At the DFT-PBEsol level, Co<sub>4</sub>CuFeSc<sub>2</sub>C<sub>2</sub> (I4/mmm, tetragonal) shows a polycrystalline shear wave velocity of 3.695 km s⁻¹ and a Debye temperature from elastic constants of 555.1 K.
According to DFT (r2SCAN), body-centered cubic Na (-1.5% equibiaxial strain in (111)) has a DOS within ~0.2 eV of E<sub>F</sub> of 0.439 states/eV per atom, a mean carrier speed at the Fermi energy of 11.23 10⁵ m/s, a Drude plasma energy ħω_p averaged over directions of 6.157 eV, a free-carrier plasma energy in the ab plane of 6.162 eV, a c-axis Drude plasma frequency of 6.148 eV and a direction-averaged ρλ of 14.14 10⁻¹⁶ Ω m². In the lab, unstrained Na (Im-3m) shows a plasma energy of 5.7 eV (Drude fit to optical data) and a plasma energy of 5.91 eV (from optical plasma edge, core polarisation neglected). In the lab, unstrained Na (bcc, Im-3m) shows a plasma energy of 5.71 eV (optical).
At the DFT (LDA) level, CdBa<sub>3</sub>O<sub>4</sub> (Cmmm, orthorhombic) (remark: doubtful: it includes the strain energy of another functional's geometry) shows an enthalpy of formation of -2.40 eV atom⁻¹.
At the SCAN level, TiCa<sub>6</sub>O<sub>8</sub> (Fm-3m, cubic) shows a computed band gap E<sub>g</sub> of 4.00 eV.